{"formula": "cubic La3AlO", "sg": "Pm-3m, no. 221", "case": "neutral Al vacancy defect, 40-atom cell", "xc": "hybrid DFT (HSE06)", "DOS near EF (about ±0.4 eV) [states/eV per atom]": 0.554}
{"formula": "cubic Ag7Sn", "sg": "Fm-3m, no. 225", "xc": "DFT (LDA)", "remark": "doubtful", "DOS near EF (about ±0.4 eV) [states/eV per atom]": 0.301}
{"formula": "hexagonal Zr2Pt2GaAl", "sg": "P-6m2, no. 187", "case": "Si incorporated on the Ga sublattice, 1 in 6", "xc": "HSE12", "remark": "doubtful: it relaxed to a cell whose proportions differ from the given one's by over 8%", "DOS near EF (about ±0.4 eV) [states/eV per atom]": 0.363}
{"formula": "trigonal Hf4Se7Te", "sg": "P3m1, no. 156", "case": "Cl incorporated on the Se sublattice (site 2 of 7), 14.3% Cl", "xc": "DFT (LDA)", "DOS near EF (about ±0.4 eV) [states/eV per atom]": 0.272}
{"formula": "Rh2PtAl", "sg": "I-4m2", "case": "neutral Rh vacancy (site 2 of 2), 32-atom cell", "xc": "LAK", "DOS near EF (about ±0.4 eV) [states/eV per atom]": 0.836}
{"formula": "tetragonal Co3Si", "sg": "I4/mmm, no. 139", "xc": "DFT (r2SCAN)", "DOS near EF (about ±0.4 eV) [states/eV per atom]": 0.972, "spin polarization around the Fermi energy [%]": -62.84, "maximum local spin moment [μB]": 1.595}
{"formula": "trigonal Fe2Si", "sg": "P-3m1, no. 164", "case": "Bi incorporated on the Si sublattice, 1 in 12", "xc": "DFT (r2SCAN)", "DOS near EF (about ±0.4 eV) [states/eV per atom]": 0.656, "spin polarization around the Fermi energy [%]": -33.65, "total spin magnetic moment of the cell [μB]": 49.68, "maximum local spin moment [μB]": 2.793}
{"formula": "tetragonal MnFeCo2Ni4", "sg": "P4/mmm, no. 123", "case": "Ag incorporated on the Co sublattice (next to 4 Mn and 8 Ni), 1 in 8", "xc": "AM05", "DOS near EF (about ±0.4 eV) [states/eV per atom]": 1.035, "spin polarization around the Fermi energy [%]": -28.13, "total spin magnetic moment of the cell [μB]": 44.46, "maximum local spin moment [μB]": 3.180}
{"formula": "RbCo2Se2", "sg": "I4/mmm", "experiment": "ordered moment 0.59 μB (single crystal, for Co, SQUID-VSM magnetisation)", "xc": "AM05", "DOS near EF (about ±0.4 eV) [states/eV per atom]": 0.873, "spin polarization around the Fermi energy [%]": 22.35, "maximum local spin moment [μB]": 0.767}
{"formula": "trigonal Nb10Si6C", "sg": "P-31m, no. 162", "case": "neutral Nb vacancy defect (site 3 of 3), 34-atom cell", "xc": "DFT (r2SCAN)", "DOS near EF (about ±0.4 eV) [states/eV per atom]": 0.442}
{"formula": "orthorhombic Pt2Pd5Al", "sg": "Pbam, no. 55", "xc": "r2SCAN+SOC", "DOS near EF (about ±0.4 eV) [states/eV per atom]": 0.957}
{"formula": "trigonal Pt2Ni2Cu2Al9", "sg": "P-3m1, no. 164", "case": "Sn incorporated on the Al sublattice (next to 6 Ni), 1 in 27", "xc": "DFT (r2SCAN)", "DOS near EF (about ±0.4 eV) [states/eV per atom]": 0.198}
{"formula": "orthorhombic HfZrSn", "sg": "Pnma, no. 62", "case": "neutral Sn vacancy defect, 24-atom cell", "xc": "vdW-DF2", "DOS near EF (about ±0.4 eV) [states/eV per atom]": 0.968}
{"formula": "Ba3Ru2NiO9", "sg": "P-3m1", "case": "neutral Ni-on-Ru antisite, 30-atom cell", "xc": "DFT-PBEsol", "remark": "not the ground state; doubtful: the moment doesn't fit the electron count, so bands are partly filled on this k-mesh", "DOS near EF (about ±0.4 eV) [states/eV per atom]": 0.613, "spin polarization around the Fermi energy [%]": 3.45, "total spin magnetic moment of the cell [μB]": 4.175, "maximum local spin moment [μB]": 1.587}
{"formula": "Co5Ni2Al5", "sg": "C2", "case": "neutral Co-on-Al antisite (next to 8 Al, 2 Co and 2 Ni), 36-atom cell", "xc": "DFT-PBEsol", "DOS near EF (about ±0.4 eV) [states/eV per atom]": 0.999, "spin polarization around the Fermi energy [%]": -39.82, "total spin magnetic moment of the cell [μB]": 16.96, "maximum local spin moment [μB]": 1.391}
{"formula": "triclinic Ag4Al7", "sg": "P1, no. 1", "case": "neutral N interstitial defect, 33-atom cell", "xc": "DFT (LDA)", "DOS near EF (about ±0.4 eV) [states/eV per atom]": 0.307}